DFT results

hexagonal ZnTe (#186) | PET-OMat-S (machine-learned potential) | mean κ_lat (T = 300 K): 12.96 W m⁻¹ K⁻¹ | in-plane (⊥ c) lattice thermal conductivity at 300 K: 12.97 W m⁻¹ K⁻¹ | κL,c(300 K): 12.94 W m⁻¹ K⁻¹ | direction-averaged lattice contribution to the thermal conductivity at 300 K with every element isotopically pure: 13.36 W m⁻¹ K⁻¹; vs experiment: ZnTe (F-43m): thermal conductivity = 18 W/(m K) (300 K); ZnTe (cubic, F-43m): thermal conductivity = 0.18 W/(cm K) (300 K)
AlB2As3 (#119) | PET-OMat-S (machine-learned potential) | mean κ_lat (T = 300 K): 84.96 W m⁻¹ K⁻¹ | in-plane (⊥ c) lattice thermal conductivity at 300 K: 100.2 W m⁻¹ K⁻¹ | κL,c(300 K): 54.55 W m⁻¹ K⁻¹ | direction-averaged lattice contribution to the thermal conductivity at 300 K with every element isotopically pure: 86.69 W m⁻¹ K⁻¹
MgZnO2 (Pmmn), at 12 GPa | r2SCAN | mean κ_lat (T = 300 K): 21.74 W m⁻¹ K⁻¹ | direction-averaged lattice contribution to the thermal conductivity at 300 K with every element isotopically pure: 22.31 W m⁻¹ K⁻¹
Rb2Zn2PAs (#187) | PBEsol (remark: doubtful: two programs disagree under PBEsol) | mean κ_lat (T = 300 K): 2.997 W m⁻¹ K⁻¹ | in-plane (⊥ c) lattice thermal conductivity at 300 K: 3.967 W m⁻¹ K⁻¹ | κL,c(300 K): 1.058 W m⁻¹ K⁻¹ | direction-averaged lattice contribution to the thermal conductivity at 300 K with every element isotopically pure: 3.069 W m⁻¹ K⁻¹
AlBN2 (R3m) | PET-MAD-S 1.6 (machine-learned potential) | mean κ_lat (T = 300 K): 46.16 W m⁻¹ K⁻¹ | in-plane (⊥ c) lattice thermal conductivity at 300 K: 50.08 W m⁻¹ K⁻¹ | κL,c(300 K): 38.33 W m⁻¹ K⁻¹ | direction-averaged lattice contribution to the thermal conductivity at 300 K with every element isotopically pure: 46.97 W m⁻¹ K⁻¹
AlBP2 (#31), +0.75% uniaxial strain parallel to [100] | PET-OMat-S (machine-learned potential) | mean κ_lat (T = 300 K): 53.48 W m⁻¹ K⁻¹ | direction-averaged lattice contribution to the thermal conductivity at 300 K with every element isotopically pure: 54.14 W m⁻¹ K⁻¹
Ge3SiO8 (Immm) | PET-OMAD-S (machine-learned potential) | mean κ_lat (T = 300 K): 33.25 W m⁻¹ K⁻¹ | direction-averaged lattice contribution to the thermal conductivity at 300 K with every element isotopically pure: 34.80 W m⁻¹ K⁻¹
Bi2O2Se (#139) | PET-MAD-S 1.6 (machine-learned potential) | mean κ_lat (T = 300 K): 2.108 W m⁻¹ K⁻¹ | in-plane (⊥ c) lattice thermal conductivity at 300 K: 2.554 W m⁻¹ K⁻¹ | κL,c(300 K): 1.216 W m⁻¹ K⁻¹ | direction-averaged lattice contribution to the thermal conductivity at 300 K with every element isotopically pure: 2.118 W m⁻¹ K⁻¹; vs experiment: thermal conductivity = 1 W/(m K) (polycrystal, 295 K, measured total), thermal conductivity = 1.74 W/(m K) (single crystal, in the basal plane, 300 K, frequency-domain thermoreflectance), thermal conductivity = 0.92 W/(m K) (single crystal, along c, 300 K, frequency-domain thermoreflectance)
ordered MgSe0.5S0.5 (#156), 3/3 SL | r2SCAN | mean κ_lat (T = 300 K): 14.53 W m⁻¹ K⁻¹ | in-plane (⊥ c) lattice thermal conductivity at 300 K: 18.25 W m⁻¹ K⁻¹ | κL,c(300 K): 7.102 W m⁻¹ K⁻¹ | direction-averaged lattice contribution to the thermal conductivity at 300 K with every element isotopically pure: 15.52 W m⁻¹ K⁻¹
ordered Mg0.75Cd0.25Te (#215), P = 2 GPa | PET-OMat-S (machine-learned potential) | mean κ_lat (T = 300 K): 4.424 W m⁻¹ K⁻¹ | direction-averaged lattice contribution to the thermal conductivity at 300 K with every element isotopically pure: 4.508 W m⁻¹ K⁻¹
Zn3SeTe2 (I-4m2) | PET-MAD-S 1.6+D3(BJ) (machine-learned potential) (remark: doubtful) | mean κ_lat (T = 300 K): 16.57 W m⁻¹ K⁻¹ | in-plane (⊥ c) lattice thermal conductivity at 300 K: 17.89 W m⁻¹ K⁻¹ | direction-averaged lattice contribution to the thermal conductivity at 300 K with every element isotopically pure: 17.26 W m⁻¹ K⁻¹
monoclinic HfO2, P = 4 GPa | PET-MAD-S 1.6 (machine-learned potential) | mean κ_lat (T = 300 K): 13.93 W m⁻¹ K⁻¹ | direction-averaged lattice contribution to the thermal conductivity at 300 K with every element isotopically pure: 13.99 W m⁻¹ K⁻¹; vs experiment: HfO2 (monoclinic, P21/c) at ambient pressure: thermal conductivity = 1.14 W/(m K)